First-principles data

Crystal & Space group & System & experimental value & Functional & Remark & Volume [Å³ per atom] \\
\hline
trigonal tin silicide SnSi$_{5}$ & P3m1, No. 156 & - & - & GFN1-xTB (tight binding) & - & 23 \\
ordered Sn₀.₅Ge₀.₅TiO₄ & P3 & - & - & PBEsol & - & 23 \\
monoclinic nickel hafnium oxide Ni$_{2}$HfO$_{4}$ & P2$_{1}$, No. 4 & - & - & PBE+U & - & 12 \\
cubic iron gallium phosphide Fe$_{3}$GaP & Pm$\bar{3}$m, No. 221 & - & - & PBE & - & 15 \\
ScB4As5 & R3m & - & - & r2SCAN & - & 16 \\
rhombohedral SnSb$_{2}$Te$_{4}$ & R$\bar{3}$m, No. 166 & - & volume = 31.94 Å³/atom (diffraction) & LDA & - & 31 \\
orthorhombic cobalt gold silicide CoAuSi$_{2}$ & Pmn2$_{1}$, No. 31 & -2.4% uniaxial strain along [100] & - & SevenNet-0 (machine-learned potential) & doubtful: it relaxed to a cell whose proportions differ from the given one's by over 8% & 14 \\
rhombohedral silver copper gallium antimonide Ag$_{3}$Cu$_{3}$GaSb & R3m, No. 160 & - & - & PBE & - & 17 \\
Ga2BiI & P-6m2 & - & - & rev-vdW-DF2 & - & 34 \\
orthorhombic Pd-Ni compound PdNi$_{2}$ & Immm, No. 71 & - & - & PET-OMat-S (machine-learned potential) & - & 12 \\
hexagonal Ag-Cu-Al compound Ag$_{4}$CuAl$_{5}$ & P$\bar{6}$m2, No. 187 & -1.5% uniaxial strain along [0001] & - & EAM (force field) & doubtful: it relaxed to a cell whose proportions differ from the given one's by over 8% & 16 \\
cubic Gd-Sc-Fe compound GdScFe$_{4}$ & F$\bar{4}$3m, No. 216 & at 12 GPa & - & MACE-MPA-0 (machine-learned potential) & not the ground state & 14 \\
orthorhombic magnesium nickel fluoride MgNiF$_{4}$ & Cmmm, No. 65 & - & - & PET-OMat-S (machine-learned potential) & - & 11 \\
B2 MgLa & Pm$\bar{3}$m, No. 221 & - & volume = 31.05 Å³/atom (diffraction) & PBEsol & - & 30 \\
rock salt germanium monosulfide & - & - & GeS (Pnma): volume = 20.48 Å³/atom (diffraction) & r2SCAN & - & 20 \\
cubic barium zirconate & - & started as Amm2 & volume = 14.73 Å³/atom (diffraction) & SevenNet-l3i5 (machine-learned potential) & - & 15 \\
monoclinic manganese cobalt vanadium oxide MnCoVO$_{4}$ & C2/m, No. 12 & - & - & PBE+U & - & 12 \\
monoclinic yttrium scandium nitride Y$_{2}$Sc$_{3}$N$_{5}$ & C2/m, No. 12 & -0.75% biaxial strain in the (001) plane & - & PBEsol & - & 12 \\
orthorhombic Ru-Cu-Al compound Ru$_{2}$CuAl & Pmn2$_{1}$, No. 31 & +3% biaxial strain in the (001) plane & - & PET-OMAD-S (machine-learned potential) & - & 13 \\
trigonal TiSiC$_{2}$ & P3m1, No. 156 & +0.5% uniaxial strain along [0001] & - & PBE & - & 12 \\
tetragonal lanthanum yttrium gallium oxide LaYGa$_{2}$O$_{6}$ & P4/mmm, No. 123 & at 4 GPa & - & PBE & - & 11 \\
trigonal Zn$_{2}$Cd$_{2}$S$_{3}$Se & P3m1, No. 156 & -3% biaxial strain in the (0001) plane & - & PET-OMAD-S (machine-learned potential) & - & 22 \\
rhombohedral LiBiO$_{3}$ (lithium bismuthate) & R$\bar{3}$, No. 148 & - & - & MACE-MPA-0 (machine-learned potential) & - & 13 \\
trigonal GeSSe & P3m1, No. 156 & - & - & rev-vdW-DF2 & - & 22 \\
tetragonal Ta-Co-Al compound TaCo$_{2}$Al & P4/mmm, No. 123 & - & - & PBE & - & 13 \\
tetragonal Pb$_{2}$ZrTiO$_{6}$ (PZT 50/50) & P4mm, No. 99 & +1.6% biaxial strain in the (001) plane & - & PET-OMAD-S+D3(BJ) (machine-learned potential) & - & 13 \\
trigonal Ta-Al compound TaAl$_{5}$ & P$\bar{3}$m1, No. 164 & - & - & LDA & - & 16 \\
tetragonal strontium manganese silicide SrMnSi$_{2}$ & I4/mmm, No. 139 & - & - & LDA & - & 20 \\
hexagonal barium tantalum oxide BaTaO$_{3}$ & P6$_{3}$/mmc, No. 194 & - & - & PBEsol & - & 14 \\
rhombohedral ScCl (scandium monochloride) & R$\bar{3}$m, No. 166 & - & - & PBE+D3(BJ) & - & 23 \\
h-magnesium oxide & P6$_{3}$/mmc, No. 194 & started as wurtzite & MgO (Fm-3m): volume = 9.34 Å³/atom (300 K, diffraction) & rigid-ion Morse (force field) & - & 11 \\
hexagonal SiGe & P6$_{3}$mc, No. 186 & - & - & PET-OMat-S (machine-learned potential) & - & 22 \\